DFT results

crystal  space group  theory  remark  highest phonon wavenumber at q = 0 (without LO–TO splitting) [cm^-1]  observed
ZrRhSb  F-43m  r2SCAN meta-GGA  without LO-TO splitting  207  -
Cu2YKO4  P4/mmm  r2SCAN meta-GGA  without LO-TO splitting  580  -
PdK2Br4  P4/mmm  r²SCAN+rVV10  without LO-TO splitting  250  highest zone-centre phonon 260 cm⁻¹ (vibrational spectroscopy)
RbLi2Ga2B3O9  P2/c  r2SCAN meta-GGA  without LO-TO splitting  1404  -
Sr2CrOsO6  R-3  r²SCAN+U  without LO-TO splitting  817  -
IrInBa4O8  Cmmm  r2SCAN meta-GGA  without LO-TO splitting  715  -
Zn3BeSe4  P-43m  r2SCAN meta-GGA  without LO-TO splitting  446  -
Na2O2  P-62m  r2SCAN meta-GGA  without LO-TO splitting  861  highest zone-centre phonon 794 cm⁻¹ (powder, Raman)
LaSe2O6  C2/c  r2SCAN meta-GGA  has imaginary modes; without LO-TO splitting  810  -
Li4As2O7  P-1  r2SCAN meta-GGA  without LO-TO splitting  899  -
Ca3NiMnO6  R-3c  r²SCAN+U  without LO-TO splitting  670  -
rock-salt LiBr  Fm-3m  r2SCAN meta-GGA  without LO-TO splitting  158  LiBr (Fm-3m): highest zone-centre phonon 170 cm⁻¹ (film, far-infrared transmission)
Eu2BrClF2  P4mm  r2SCAN meta-GGA  without LO-TO splitting  305  -
MgZn2As2  P-3m1  r2SCAN meta-GGA  without LO-TO splitting  240  -
hexagonal Ge2Sb2Te5  P-3m1  r²SCAN+rVV10  without LO-TO splitting  190  Ge2Sb2Te5 (alloy, P-3m1): highest zone-centre phonon 173.4 cm⁻¹ (Raman scattering at 633 nm)
MgSnS2O8  C2/m  r2SCAN meta-GGA  has imaginary modes; without LO-TO splitting  1258  -
Na6(SO4)2ClF  Fm-3m  r2SCAN meta-GGA  without LO-TO splitting  1129  -
Mn3MgLa4O12  P-1  r²SCAN+U  has imaginary modes; without LO-TO splitting  663  -
TaO5P  P4/n  r2SCAN meta-GGA  without LO-TO splitting  1181  -
Al10Mn3  P63/mmc  r2SCAN meta-GGA  without LO-TO splitting  430  -
CdC4N2H4Cl2  C2/m  r²SCAN+rVV10  without LO-TO splitting  3195  -
ScTaCo2Sb2  Pmn21  r2SCAN meta-GGA  without LO-TO splitting  290  -
VAg3Se3S  R3m  r²SCAN+rVV10  without LO-TO splitting  396  -
tetragonal spinel Rh2CuO4  -  r2SCAN meta-GGA  without LO-TO splitting  568  -
BaSn3S4  Pm  r²SCAN+rVV10  without LO-TO splitting  318  -
CuZrSiP  P4/nmm  r2SCAN meta-GGA  without LO-TO splitting  331  -
CdP2O6  C2/c  r2SCAN meta-GGA  without LO-TO splitting  1331  -
La2Hf2O7  P21  r2SCAN meta-GGA  without LO-TO splitting  781  La2Hf2O7 (pyrochlore, Fd-3m): highest zone-centre phonon 755 cm⁻¹ (powder, highest Raman-active mode, F2g, Raman spectroscopy)
RhTaP  Pnma  r2SCAN meta-GGA  has imaginary modes; without LO-TO splitting  403  -
CaCs6S4  P63mc  r²SCAN+rVV10  without LO-TO splitting  264  -
CaZrGe2O7  C2  r2SCAN meta-GGA  without LO-TO splitting  896  -
MgP2O6  C2/c  r2SCAN meta-GGA  without LO-TO splitting  1285  -